First-principles data

When Cd3Zn2S4Te (R3m, no. 160) is calculated with EV93, the theoretical smallest direct gap is 0.933 eV.
We ran vdW-DF-C09 on LiZrIrPb (F-43m, no. 216) (fixed LiZrIrSn cell) and found that its theoretical band gap is 1.6 eV.
When Li2AlInSe4 (I-4) is calculated with HISS, the elastic constant C13 is 34.10 GPa, the elastic constant C33 is 56.55 GPa, the elastic constant C44 is 27.66 GPa, the Poisson's ratio (Hill average) is 0.297, the longitudinal speed of sound in a polycrystal is 3.983 km/s and the transverse speed of sound in a polycrystal is 2.141 km/s.
When Cu2InBS4 (I-4) is calculated with hybrid DFT (HSE06), the formation energy is -0.5 eV per atom.
When AgInSTe (Cc, no. 9) is calculated with sX-LDA, the volume is 28 Å³ per atom.
Experimentally, PtS2 (P-3m1) has a highest zone-centre phonon of 343 cm⁻¹ (film, Raman). When 1T-platinum disulfide (under biaxial strain of -3% in the (10-10) plane) is calculated with optB88-vdW (remark: without LO-TO splitting), the highest zone-center phonon is 337 cm⁻¹.
When HgZn3S4 (Amm2) is calculated with DFT-PBEsol (remark: without LO-TO splitting), the highest zone-center phonon is 331 cm⁻¹.
When BaSrY4O8 (F-43m) is calculated with SevenNet-l3i5 (machine-learned potential), the transverse speed of sound in a polycrystal is 2.720 km/s and the elastic Debye temperature is 349.5 K.
We ran DFT (r2SCAN) on Y4Ru3In (P4/mmm, no. 123) (fixed Sc4Ru3In cell) and found that its density of states within about 0.2 eV of the Fermi level is 0.489 states/eV per atom.
We ran DFT (r2SCAN) on BaCuSi (P-6m2, no. 187) and found that its resistivity times mean free path, ρλ (in the basal plane) is 11.99 10⁻¹⁶ Ω m² and its resistivity times mean free path, ρλ (along c) is 120.4 10⁻¹⁶ Ω m².
We ran DFT-PBEsol on NaGaO2 (R-3m) and found that its median energy of the optical transitions is 6.955 eV.
When ordered ZnCl1.5Br0.5 (Pmm2, no. 25) is calculated with LDA (VWN), the theoretical smallest direct gap is 2.865 eV.